evGW@r2SCAN predicts that Rb3AuC4N4 (R3c) (on the lattice of K3AuC4N4) has a calculated minimum direct energy gap of 7.587 eV. DFT-HSE06 gives Ba2TlSbO6 (I4/m, tetragonal) (at 4 GPa) a calculated minimum direct energy gap of 1.829 eV. DFT-PBEsol predicts that AgSbF6 (R-3, rhombohedral) (at 3 GPa) has a calculated minimum direct energy gap of 1.421 eV. RS-DDH gives BeH2 (I-42d, tetragonal) (-3.6% uniaxial strain along [100]) a calculated minimum direct energy gap of 8.129 eV. DD-r2SCANH predicts that Y2S2Se (Immm, orthorhombic) has a calculated minimum direct energy gap of 3.574 eV. DFT-PBEsol gives WZ AlAs (+2.4% uniaxial strain along [0001], other dimensions held) a calculated minimum direct energy gap of 1.585 eV. When unstrained AlAs (zincblende, F-43m) is measured, the smallest direct gap is 3.02 eV (300 K). HISS gives MgHg6Se6Te (R3m, rhombohedral) a calculated minimum direct energy gap of 0.360 eV. DFT-r2SCAN predicts that CdGaAlSe3Te (P1, triclinic) (on the lattice of CdInAlSe3Te) has a calculated minimum direct energy gap of 1.962 eV. DFT-HSE06 gives Sn3Si5GeC3 (Cm, monoclinic) (-1.5% biaxial strain in the (001) plane) a calculated minimum direct energy gap of 0.309 eV, an E(ε) − E(0) of 6.945 meV per atom and a mean in-plane stress (negative in compression) of -4.206 GPa. DFT-PBEsol predicts that ordered Cd0.25Zn0.75Se0.25Te0.75 (R3m, rhombohedral) (at 2 GPa) has a calculated minimum direct energy gap of 0.960 eV. r2SCAN+rVV10 predicts that AlBN2 (Cm, monoclinic) (+1% biaxial strain in the (100) plane) has a calculated minimum direct energy gap of 3.925 eV. r2SCAN+D3(BJ)-ATM gives Ca2ZnO2Br2 (C2/m, monoclinic) a calculated minimum direct energy gap of 4.614 eV. r2SCAN0 gives zinc-blende AlP (+1.5% biaxial strain in the (111) plane) a calculated minimum direct energy gap of 4.853 eV. Experimentally, unstrained AlP (zincblende, F-43m) has a smallest direct gap of 3.63 eV (at zone centre, extrapolated to 0 K). DFT-HSE06 gives SrCaMgAsSb (Cmc2_1, orthorhombic) a calculated minimum direct energy gap of 1.735 eV. DFT-HSE06 gives Cu3VS3Se (R3m) (+1.5% uniaxial strain along [11-20]) a calculated minimum direct energy gap of 2.301 eV, an E(ε) − E(0) of 0.731 meV per atom and a tension-positive uniaxial stress of 0.759 GPa. HISS gives ordered Cs0.5K0.5InO (Cm, monoclinic) (+1.2% shear strain between [001] and [010]) a calculated minimum direct energy gap of 2.091 eV, an E(ε) − E(0) of 0.207 meV per atom and a shearing stress (τ) of 0.203 GPa. DD-r2SCANH gives ordered Hg0.5Zn0.5S (Pna2_1, orthorhombic) (-1% biaxial strain in the (001) plane) a calculated minimum direct energy gap of 1.979 eV. DFT-r2SCAN predicts that CdInAsTe (R3m, rhombohedral) (remark: doubtful: the gap is so narrow that the bands may be crossed or inverted) has a calculated minimum direct energy gap of 0.036 eV. DFT-HSE06 gives AgPS (Pnma, orthorhombic) (at 4.5 GPa) a calculated minimum direct energy gap of 1.076 eV. DFT-HSE06 predicts that Al2NP (Pmc2_1, orthorhombic) (at 8 GPa) has a calculated minimum direct energy gap of 1.658 eV. DFT-HSE06 predicts that monoclinic Cu2SiS3 (+2.4% uniaxial strain along [001]) has a calculated minimum direct energy gap of 2.314 eV, an E(ε) − E(0) of 3.264 meV per atom and a tension-positive uniaxial stress of 2.464 GPa. In experiments on unstrained Cu2SiS3 (Cc), the band gap is 2.56 eV (powder). DD-RSH-CAM+SOC predicts that BaSnF6 (R-3m, rhombohedral) (-2% uniaxial strain along [11-20]) has a calculated minimum direct energy gap of 11.85 eV. HISS gives KTaAs2 (I-42d) a calculated minimum direct energy gap of 1.270 eV. DFT-HSE06 predicts that ordered AlAs0.2Sb0.8 (R3m, rhombohedral) has a calculated minimum direct energy gap of 1.067 eV and a directionally averaged hole effective mass (harmonic mean) of 0.215 m0.